First-principles data

Within r2SCAN, HfZrCuZn2Al [Cm] is found to have a shear modulus of elasticity of 79 GPa and a Young's modulus (Y) of 195 GPa.
Within r2SCAN, the (001) surface of La2BeB7 [P4bm] is found to have an E_surf of 2.09 J m⁻².
Ba8Pd2Au3 [C2/m] was studied in r²SCAN+rVV10, where its mass per unit volume equals 5.67 g/cm³, its energy relative to competing phases equals 31 meV atom⁻¹, its cohesive energy per atom equals 3.45 eV atom⁻¹ and its electronic DOS g(EF) equals 0.62 per eV per atom.
Within r2SCAN, MgMnN2 [I-42d] is found to have a cell volume per atom of 11.5 Å^3/atom.
Within r²SCAN with spin-orbit coupling, Li4CdZnIn4Se4S6 [P21/m] is found to have a proportion of Rashba-type spin texture at the CB edge calculated with r²SCAN of 0.00 % and a r2SCAN VBM valley splitting of 0.000 meV.
As measured, Co2TiSn (Fm-3m) has an ordered moment of 1.03 μB (for Co, Moment per Co) and a saturation moment per atom of 0.49 μB. Heusler Co2TiSn [Fm-3m] was studied in r2SCAN, where its largest atomic magnetic moment equals 1.25 Bohr magnetons, its μ0M equals 0.42 T, its abs((N_↑ − N_↓)/(N_↑ + N_↓)) at EF equals 100 % and its energetic preference for ferromagnetism over the lowest-lying alternative ordering equals 123 meV per magnetic atom.
Within r2SCAN, Mg3Be10N8 [P-3m1] is found to have a theoretical energy band gap of 0.18 eV.
Ra2InSb2F [P42/mcm] was studied in r2SCAN, where its ΔEf equals -1.69 eV atom⁻¹.
Within r2SCAN, the (001) face of CsNaCa4SiAs2 [P2/m] is found to have an ionization potential of 1.61 eV.
UReB4 [P-6] was studied in r2SCAN (remark: the magnetic order is undecided), where its largest atomic magnetic moment equals 1.60 Bohr magnetons, its μ0M equals 0.00 T, its abs((N_↑ − N_↓)/(N_↑ + N_↓)) at EF equals 0.00 % and its energetic preference for ferromagnetism over the lowest-lying alternative ordering equals -4 meV per magnetic atom.
Within r²SCAN+rVV10, Li4Bi3SbSe8 [R-3m] is found to have a cell volume per atom of 23.6 Å^3/atom.
ZnPt2Ru3O12 [Cmm2] was studied in r2SCAN, where its net magnetization equals 0.07 μB/atom.
Within HSE06, K2Zr(PO4)2 [P-3] is found to have a theoretical minimum direct band gap of 6.68 eV.
Nb2Au2C [P-3m1] was studied in r2SCAN, where its mass per unit volume equals 12.51 g/cm³, its energy relative to competing phases equals -6 meV atom⁻¹, its cohesive energy per atom equals 5.83 eV atom⁻¹ and its electronic DOS g(EF) equals 0.57 per eV per atom.
Within r2SCAN, the (100) surface of CsW2ReTe3 [P21/m] is found to have a r2SCAN-calculated energy of nondissociative adsorption of H2 of -0.06 eV.
Cd2Sn2As3P [C2] was studied in r²SCAN+rVV10, where its ΔEf equals -0.17 eV atom⁻¹.
NaCu3Ti4O12 [Im-3] was studied in r2SCAN, where its theoretical energy band gap equals 0.00 eV.
GaF [Pbcm] was studied in r2SCAN, where its mass per unit volume equals 4.28 g/cm³ and its cohesive energy per atom equals 3.48 eV atom⁻¹.
Within r²SCAN+rVV10, Na2Si25C24H15I [P1] is found to have a depth of the in-gap state of the self-trapped hole of 1.64 eV and a STH binding energy of 0.81 eV.
La3SbN [R-3m] was studied in r2SCAN (remark: the magnetic order is undecided), where its largest atomic magnetic moment equals 0.04 Bohr magnetons, its μ0M equals 0.03 T and its abs((N_↑ − N_↓)/(N_↑ + N_↓)) at EF equals 6 %.
Within r2SCAN, the (210) face of TaRe [Pm-3m] is found to have a WF of 4.18 eV.
NdBN2 [R-3c] was studied in r2SCAN (remark: 4f levels left out), where its theoretical minimum direct band gap equals 2.54 eV.
Zn2Ti3O8 [P21/c] was studied in r2SCAN, where its cell volume per atom equals 10.2 Å^3/atom.
The (310) face of Ti5O [C2/c] was studied in r2SCAN, where its WF equals 3.34 eV.
Within r2SCAN, LaCoSb2 [P4/nmm] is found to have a shear modulus of elasticity of 37 GPa and a Young's modulus (Y) of 94 GPa.
The (10-14) face of NaSbTe2 [R-3m] was studied in r²SCAN+rVV10, where its E_surf equals 0.32 J m⁻².
When NdGaO3 (Pnma) is measured, the shear modulus is 92.4 GPa (77 K, ultrasonic elastic constants). Within r2SCAN, orthorhombic NdGaO3 is found to have a shear modulus of elasticity of 90 GPa and a Young's modulus (Y) of 232 GPa.
The (210) face of LiPdIn2 [Fm-3m] was studied in r²SCAN+rVV10, where its E_surf equals 0.99 J m⁻².
Ni9Be3Si4 [P4/mmm] was studied in r²SCAN, with faces that a learned potential relaxed and DFT didn't, where its E_form of a 5 nm particle from MLFF-relaxed slabs not re-relaxed in DFT equals -0.320 eV atom⁻¹.
Within the study of adsorption in HSE06+D4 (starting from r²SCAN+rVV10's structures), the (001) face of ScSb3Se6 [P21/c] (slab: large) is found to have an E_ads of CO (HSE06+D4) of -0.64 eV.
MoSi7Se8S7F [P1] was studied in r²SCAN+rVV10 (remark: the magnetic order is undecided), where its largest atomic magnetic moment equals 1.89 Bohr magnetons, its μ0M equals 0.06 T and its energetic preference for ferromagnetism over the lowest-lying alternative ordering equals 0.0 meV per magnetic atom.
Within r2SCAN, the (130) surface of Ba5Nb2O9(O2) [Cmcm] is found to have an E_surf of 0.70 J m⁻².